DFT results

Within r2SCAN+rVV10, MgBeSi2P4 [I-4] is found to have a volume of 18.7 Å³ per atom.

Within HSE06 hybrid DFT, Zr4Cu2N [Fd-3m] is found to have a density of 7.24 g/cm³ and an energy above competing phases of 7 meV/atom.

CoNiAs [Amm2] was studied in r2SCAN meta-GGA, where its largest atomic moment equals 1.39 μB, its magnetisation equals 0.00 T, its size of the spin polarisation at Fermi level equals 0.00 % and its lead of parallel spins over the best other order equals -96 meV per magnetic atom.

Within HSE06 hybrid DFT, Cs2TaNiTe4 [C2/c] is found to have a calculated band gap of 1.98 eV.

Within r2SCAN meta-GGA, a (10-11)-oriented Li2Cu3Ga surface [R-3m] is found to have a surface energy of 1.13 J/m².

YCBr [C2/m] was studied in r2SCAN+rVV10, where its volume equals 21.4 Å³ per atom.

Within band alignment (HSE06, as a correction to r2SCAN), the (001) surface of GdVO4 [I41/a] is found to have a barrier for electrons from cubic SiC by HSE06 of 0.58 eV, a barrier for holes from cubic SiC by HSE06 of 1.66 eV and a limiting barrier from cubic SiC by HSE06 at the most stable face of 0.58 eV.

V12Al3C8 [P63/mcm] was studied in r2SCAN meta-GGA, where its net magnetic moment equals 0.00 μB per atom.

Within r2SCAN meta-GGA, ZrPdAs [Pmmn] is found to have a shear modulus of 61 GPa and a Young's modulus of 162 GPa.

Mg3NiO4 [Pm-3m] was studied in r2SCAN+U, where its lowest optical vibration at Γ equals 226 cm⁻¹.

FeGa15Si16O48 [P31m] was studied in r2SCAN meta-GGA (remark: the magnetic order is undecided), where its net magnetic moment equals 0.06 μB per atom.

LiB [P63/mmc] was studied in r2SCAN, harmonic, where its lowest optical phonon at Γ (negative if imaginary) by r2SCAN equals -99 cm⁻¹, its highest phonon at Γ without the LO shift by r2SCAN equals 1403 cm⁻¹, its lowest phonon among the waves that double the cell (negative if imaginary) by r2SCAN equals -63 cm⁻¹, its most imaginary phonon (negative, or 0 if there is none) by r2SCAN equals -99 cm⁻¹ and its top of the phonon spectrum by r2SCAN equals 1457 cm⁻¹.

LaSbTe [P4/nmm] was studied in r2SCAN+rVV10, where its formation energy equals -1.49 eV per atom.

Mg in an interstitial position in K2NiF4-type Ca2SiO4 was studied in the study of a defect (r2SCAN, against HSE06's band edges, with one trapped carrier's self-interaction removed), where its defect's formation energy in mid-gap, under the growth that favours it equals 4.20 eV and its interstitial's formation energy in mid-gap, from its element equals 3.36 eV.

Within r2SCAN meta-GGA, Cu2SiSeS2 [Imm2] is found to have a density of 4.45 g/cm³, an energy above competing phases of 5 meV/atom and a cohesive energy of 3.97 eV/atom.

Within HSE06 hybrid DFT, parakeldyshite (Na2ZrSi2O7) is found to have a calculated least direct gap of 6.51 eV.

a (111)-oriented Cu3Au-type TiPt3 surface was studied in RPBE (remark: on (111), O next to Ti, H to Pt), where its energy of H2O's fragments side by side in RPBE equals -0.79 eV.

Within r2SCAN meta-GGA, a (111)-oriented BaScF5 surface [C2/c] is found to have a surface energy of 0.30 J/m².

Ni3IrSi4 [Pm] was studied in r2SCAN meta-GGA, where its bulk modulus equals 192 GPa.

Within r2SCAN meta-GGA, Hf2ZrSi2 [P4/mbm] is found to have a bulk modulus of 144 GPa.

The (30-31) surface of ScMgIn [P-62m] was studied in r2SCAN meta-GGA, where its surface energy equals 1.16 J/m².

Within a hybrid's calculation of manganese's light (HSE06 ΔSCF on r2SCAN+U's structure, scaled to measurement), Ca2Ga2O5 [Ima2] is found to have an energy of Mn²⁺'s emission of 1.875 eV.

In experiments on MgBr2 (P-3m1), the band gap is 8.2 eV. Within HSE06 hybrid DFT, MgBr2 [R-3m] is found to have a calculated least direct gap of 5.60 eV.

The (001) surface of Y8As4S3 [C2/m] was studied in DFT (PBEsol), where its surface energy equals 0.75 J/m².

Sn on Sb's site in CaSb4Te7 [P-3m1] was studied in a hydrogen-like model (on r2SCAN+rVV10's band mass) (remark: a hydrogen-like estimate), where its defect's deepest level, from the nearer band edge equals 0.00 eV and its dopant acceptor level above the valence-band top equals 0.00 eV.

Within r2SCAN+rVV10, a (0001)-oriented Au3Pb2 surface [P-3m1] is found to have a surface energy of 0.37 J/m².

As measured, Tb2Ti2O7 (Fd-3m) has a bulk modulus of 199 GPa (high-pressure X-ray diffraction). Within r2SCAN meta-GGA, Tb2Ti2O7 [Fd-3m] is found to have a bulk modulus of 208 GPa.

Ag in an interstitial position in ordered Hg0.5Cd0.5Te [R3m] was studied in r2SCAN+rVV10, where its binding energy of one added Ag atom equals -1.17 eV and its volume that one added Ag atom takes up equals 19.8 Å³.

Within revTPSS, TaW5 [Cmmm] is found to have a formation energy of -0.07 eV per atom.

Within r2SCAN+rVV10, Cs4VCl6 [R-3c] is found to have a bulk modulus of 18 GPa.

TaSi [Immm] was studied in r2SCAN meta-GGA, where its formation energy equals -0.49 eV per atom.

Within r2SCAN meta-GGA, TaCo4Al3 [I4/mmm] is found to have a formation energy of -0.49 eV per atom.